Within r2SCAN's bands fitted to HSE06's (with spin-orbit coupling), Ag2SiTe4Zn (I-42m, #121) is found to have a bandgap of the input band structure (HSE06 with SOC) of 0.75 eV.
Within Boltzmann equation in the hybrid HSE06, Ba2HfO4 (I4/mmm, #139) is found to have a coherence (tunnelling) conductivity normalised to total κ_L at 300 K (HSE06 + BTE) of 7.63 %, a ratio of maximum to minimum directional lattice thermal conductivity at 300 K from the Boltzmann transport equation with HSE06 of 1.34, a HSE06 lattice thermal conductivity along the least conductive direction at 300 K of 3.13 W/(m K), an average phonon linewidth as a percentage of frequency at 300 K from a BTE calculation at the HSE06 level of 3.71 % and an orientationally averaged κ_ph at T = 300 K from the BTE with HSE06 force constants of 3.84 W/(m K).
Within r2SCAN+rVV10, Y3Ag4Ge4 (Immm) is found to have an average volume per atom of 19.9 A^3/atom.
Within r²SCAN, the (100) surface of LaNiIn4 (Cmcm) (no spin) is found to have a surface energy of 0.89 J/m2.
Ba3FeNb2O9 (C2/m, #12) was studied in r2SCAN+U, where its maximum on-site magnetic moment equals 3.47 Bohr magnetons, its μ_0M_s equals 0.00 T and its lowest energy among non-FM spin configurations, referenced to FM equals -3.8 meV per magnetic atom.
Within r2SCAN+rVV10, LaPdIn5 (P4/mmm) is found to have a magnetization M of 0.00 μB/atom.
SiTe (P-3m1, #164) was studied in r2SCAN+rVV10, where its bulk modulus equals 33 GPa.
Within GGA-PBEsol, Al7Ni3 (Im-3m, #229) is found to have a calculated density of 4.22 g/cc, a decomposition energy ΔE_d (compound minus competing phases) of 18 meV per atom and a density of states at the Fermi level of 0.28 per eV per atom.
Within r²SCAN, Al2WO6 (P-31m) is found to have a modulus of rigidity (G) of 185 GPa and an elastic modulus of 452 GPa.
O5PTa (Pnma, #62) was studied in HSE, where its average volume per atom equals 14.6 A^3/atom. When O5PTa (P21/c) is measured, the volume is 14.08 Å³/atom (diffraction).
Ag2BGaS4 (I-4, #82) was studied in AMSET without the carriers' screening of phonons (r2SCAN's bands fitted to HSE06's, with spin-orbit coupling), where its Fröhlich scattering fraction for holes in the impurity-free crystal at 600 K equals 80 %, its AMSET peak σS² along the most favorable axis divided by σS² along the least favorable axis at equal p-type doping and 600 K equals 3.8, its AMSET best-axis power factor S²σ at optimal hole doping at 600 K equals 17.5 μW/(cm K²), its AMSET electrical conductivity at 600 K for a hole concentration of 10¹⁹ cm⁻³ equals 8 S/cm and its AMSET carrier mobility at a p-type doping level of 10¹⁹ cm⁻³ and T = 600 K equals 5 cm2/V·s.
Within HSE, HgSe3Zn2 (Imm2, #44) is found to have a theoretical smallest valence-to-conduction band separation at the same k-point of 1.36 eV.
Within r²SCAN, Ga2Ni3Sr (Cmmm, #65) is found to have a magnetization M of 0.00 μB/atom.
BCuHg2S4 (I-4, #82) was studied in ensemble Monte Carlo (on r2SCAN's valleys corrected by HSE06), where its electron v_d at 100 kV/cm, 600 K equals 0.84 10⁷ cm/s.
B2EuS4 (P2_1/c, #14) was studied in r²SCAN, where its calculated density equals 3.86 g/cc, its decomposition energy ΔE_d (compound minus competing phases) equals -7 meV per atom and its cohesive energy E_c equals 4.84 eV/atom.
layered perovskite Nb2O7Sr2 (Cmc2_1, #36) was studied in G₀W₀@r2SCAN, with spin-orbit coupling where it matters, averaged at 300 K, over all directions, where its G0W0 avg. electron mass m* equals 1.34 m_e.